We ran PET-OMat-S (machine-learned potential) on Ti<sub>3</sub>Rh<sub>6</sub>Fe<sub>2</sub>Ni [C2/m] and found that its lowest optical phonon at the zone centre (negative if imaginary) is 77.14 cm⁻¹.
We ran PET-MAD-S 1.6 (machine-learned potential) on Zr<sub>7</sub>AlN<sub>2</sub> [Fm-3m] and found that its lowest optical phonon at the zone centre (negative if imaginary) is 60.52 cm⁻¹.
We ran r²SCAN on ordered Mo<sub>0.5</sub>W<sub>0.5</sub>O<sub>3</sub> [P4mm] ((001)-plane biaxial strain: -2%) and found that its lowest optical phonon at the zone centre (negative if imaginary) is -161.5 cm⁻¹.
We ran GGA-PBEsol on BaInAlF6 [P312] and found that its lowest optical phonon at the zone centre (negative if imaginary) is -62.30 cm⁻¹.
We ran GGA-PBEsol on Rh<sub>2</sub>CoSi [I4/mmm] and found that its lowest optical phonon at the zone centre (negative if imaginary) is 111.0 cm⁻¹.
We ran GGA-PBEsol on SrAu<sub>2</sub> [P6/mmm] and found that its lowest optical phonon at the zone centre (negative if imaginary) is 51.66 cm⁻¹.
When a two-dimensional crystal of GeSeTe (biaxially strained in plane by -0.5%) is calculated with r²SCAN, the lowest optical phonon at the zone centre (negative if imaginary) is 64.11 cm⁻¹.
We ran Stillinger-Weber (force field) on ordered CdS<sub>0.5</sub>Te<sub>0.5</sub> [R3m] and found that its lowest optical phonon at the zone centre (negative if imaginary) is 72.11 cm⁻¹.
When In<sub>3</sub>Ga<sub>4</sub>P<sub>6</sub>As [Cm] is calculated with PET-MAD-S 1.6 (machine-learned potential), the lowest optical phonon at the zone centre (negative if imaginary) is 60.16 cm⁻¹.
When Ruddlesden-Popper Sr2TiO4 [I4/mmm] (+1.5% biaxial strain in the (001) plane) is calculated with GGA-PBEsol, the lowest optical phonon at the zone centre (negative if imaginary) is 60.77 cm⁻¹, the mean electronic relative permittivity is 5.026, the long-wavelength refractive index (mean over directions) is 2.242 and the birefringence (extraordinary less ordinary index) is -0.053. In experiments on unstrained Sr2TiO4 (I4/mmm), the electronic permittivity is 4.5 (powder, infrared reflectivity fit).
We ran MACE-MPA-0 (machine-learned potential) on Mg<sub>2</sub>Sc<sub>2</sub>MnS<sub>6</sub> [C2/m] and found that its lowest optical phonon at the zone centre (negative if imaginary) is 59.79 cm⁻¹.
We ran vdW-DF-cx on MgIn<sub>2</sub> [I4/mmm] and found that its lowest optical phonon at the zone centre (negative if imaginary) is 59.32 cm⁻¹.